{"formula": "tetragonal BaPtPdIn2", "sg": "P4/nmm, #129", "xc": "PBEsol", "remark": "doubtful", "D(E) averaged from about 0.2 eV below to about 0.2 eV above E_F [states/eV per atom]": 0.615}
{"formula": "Nb2W3MoC6", "sg": "Pmm2", "xc": "HSE06", "incompressibility [GPa]": 368}
{"formula": "monoclinic Zr4Pd3PtSnGeSi2", "sg": "Cm, #8", "xc": "PET-MAD-S 1.6 (machine-learned potential)", "E_form [eV per atom]": -0.87}
{"formula": "tetragonal LaYPd2", "sg": "P4/mmm, #123", "case": "substitutional silver impurity at the palladium site (AgPd), 1/16 substitution", "xc": "HSE06", "D(E) averaged from about 0.4 eV below to about 0.4 eV above E_F [states/eV per atom]": 0.639}
{"formula": "trigonal TiNb3Co8", "sg": "P3m1, #156", "case": "substitutional zirconium impurity at the niobium site (ZrNb) (next to 12 Co and 4 Nb), 1/9 substitution", "xc": "r²SCAN", "remark": "doubtful", "D(E) averaged from about 0.4 eV below to about 0.4 eV above E_F [states/eV per atom]": 1.229, "electron spin polarization in an energy window around E_F [%]": -19.86, "total magnetic moment per cell [μ_B]": 34.5, "largest local magnetic moment (spin contribution) [μ_B]": 1.740}
{"formula": "rhombohedral Rb4PtAs2", "sg": "R-3m, #166", "xc": "PET-OMat-S (machine-learned potential)", "E_form [eV per atom]": -0.39}
{"formula": "rhombohedral V2CS", "sg": "R-3m, #166", "case": "neutral sulfur vacancy (Vac_S), vs. pure elements, 28 atoms/cell", "xc": "HSE06", "remark": "doubtful: it includes the strain energy of another functional's geometry", "formation enthalpy [eV]": 2.03}
{"formula": "tetragonal BaAgSn (1 0 0) surface", "sg": "P4/nmm, #129", "case": "4.9-Å-thick slab", "xc": "PBEsol+SOC", "surface energy σ [J/m^2]": 0.62}
{"formula": "monoclinic Mg2Zn4Se4STe", "sg": "Cm, #8", "xc": "r²SCAN", "mean Se–neighbor distance (4 nearest neighbors) [Å]": 2.501, "mean S–neighbor distance (4 nearest neighbors) [Å]": 2.445}
{"formula": "cubic RhPdNiAl", "sg": "F-43m, #216", "case": "substitutional zinc impurity at the nickel site (ZnNi), 1/8 substitution", "xc": "r²SCAN", "remark": "doubtful", "total magnetic moment per cell [μ_B]": 7.12}
{"formula": "Pb2CdTe3", "sg": "P-3m1", "xc": "PBEsol", "V/N [Å³/atom]": 31.2}
{"formula": "IrI3", "sg": "C2/m", "experiment": "band gap 1.49 eV (powder, 295 K, diffuse reflectance)", "xc": "HSE06", "theoretical electronic band gap [eV]": 2.23}